Calculated properties

| formula | symmetry | case | functional | remark | result | observed |
|---|---|---|---|---|---|---|
| tetragonal Ca4PSbO | I4mm | v_Ca (q = 0) (6-fold site), 35-atom cell, from the pure elements | MACE-MPA-0 (machine-learned potential) | - | E_f 2.4 eV | - |
| Mo3WSe2Te6 | - | freestanding sheet | r2SCAN | doubtful: it includes the strain energy of another functional's geometry | formation energy from the elements -0.3 eV/atom | - |
| monoclinic GaAl5P4Sb2 | Cm | Mg_Al (site 3 of 5), 20% Mg | PBEsol | doubtful | net magnetic moment of the simulation cell (spin only) 0.167 Bohr magnetons; highest spin magnetic moment among all atomic sites 0.053 Bohr magnetons | - |
| tetragonal GeO2 (germanium dioxide) | I41/amd | (001) surface, 13.7 Å film | r2SCAN | doubtful: it includes the strain energy of another functional's geometry | surface energy 2.0 J/m2 | - |
| trigonal Hf3WAl2C2 | P3m1 | W_i (q = 0), 32-atom cell | r2SCAN | - | largest displacement magnitude among host-lattice atoms 1.827 Å | - |
| tetragonal Li4PH | I41/a | - | PBEsol | - | electron effective mass m* 0.33 m₀ | - |
| NaCl-type magnesium selenide | - | - | PBEsol | - | incompressibility 66 GPa | bulk modulus 62.8 GPa (powder, energy-dispersive X-ray diffraction under pressure) |
| WSSe | Imm2 | sheet, 1 layer | PBE+D3(BJ) | - | energy of cleavage 0.6 J/m2 | - |
| orthorhombic Mo2S3Se | Pmn21 | v_Mo (q = 0) (next to 3 S and 3 Se), 24-atom cell, from the pure elements | PBE+D3(BJ) | - | E_f 5.8 eV | - |
| orthorhombic SnPb5Cd2Se2Te6 | Fmmm | - | MACE-MPA-0 (machine-learned potential) | - | incompressibility 41 GPa | - |
| Sn2S3Se | P3m1 | neutral S-on-Se antisite (site 1 of 2), 36-atom cell | PBE+D3(BJ) | - | mean radial displacement of the defect's first coordination shell (positive outward) -0.029 Å; largest displacement magnitude among host-lattice atoms 0.029 Å | - |
| orthorhombic HfTiC | Cmmm | vanadium incorporated on the Ti sublattice, 1 in 8 | PBEsol | - | electronic DOS in a window of about ±0.4 eV centered on the Fermi energy 0.590 states/eV per atom | - |
| monoclinic Ni2PAs(010) surface | C2/m | 5.2 Å film | PBEsol | - | surface energy 1.3 J/m2 | - |
| hexagonal InS (indium monosulfide) | P63/mmc | freestanding sheet, 1 layer | PBEsol+D3(BJ) | - | calculated band-gap energy 1.8 eV | bulk InS (Pnnm): band gap 1.9 eV (single crystal, 300 K, optical measurements) |
| tetragonal Hf2ZrCN2(001) surface | I4/mmm | 6.9 Å film | PBEsol | - | workfunction 2.4 eV | - |
| 6H-zinc sulfide | P63mc | - | HSE06+D3(BJ) | - | calculated max. energy gap near E_F 3.428 eV; calculated energy gap between occupied and unoccupied states 3.428 eV | band gap 3.84 eV (6H) |
| pyrite-type nickel disulfide | Pa-3 | Cl_S, 1 in 16 | r2SCAN | - | electronic DOS in a window of about ±0.4 eV centered on the Fermi energy 0.673 states/eV per atom | - |
| monoclinic Sb2BiBrI2(100) surface | P21 | 8.7 Å film | r2SCAN | - | calculated smallest valence-to-conduction band gap at the same k-point 1.322 eV | - |
| MoSi2C3 | Imm2 | (010) surface, 14.4 Å film | SevenNet-l3i5 (machine-learned potential) | - | surface energy 1.7 J/m2 | - |
| MgZnTe2 | P3m1 | (11-20) surface, 11.2 Å film | PW91 | doubtful: it includes the strain energy of another functional's geometry | surface energy 0.3 J/m2 | - |
| corundum-type gallium oxide | - | v_O (q = 0), 40-atom cell | HSE06@PBE | - | calculated max. energy gap near E_F 2.800 eV; calculated energy gap between occupied and unoccupied states 2.800 eV | undoped Ga2O3 (α, corundum, R-3c): band gap 5.1 eV |
| hexagonal La5Sb3 | P63/mcm | Ge_Sb, 1 in 12 | PET-OMAD-S (machine-learned potential) | - | substitution energy E_sub 0.7 eV | - |
| trigonal GeSi11 | P3m1 | v_Si (q = 0) (site 10 of 11), 36-atom cell, Si-rich | rVV10 | doubtful: it includes the strain energy of another functional's geometry | E_f 3.3 eV | - |
| orthorhombic Lu2Al2GeSi(100) surface | Imm2 | 7.9 Å film | PBE | doubtful: it includes the strain energy of another functional's geometry | surface energy 1.1 J/m2 | - |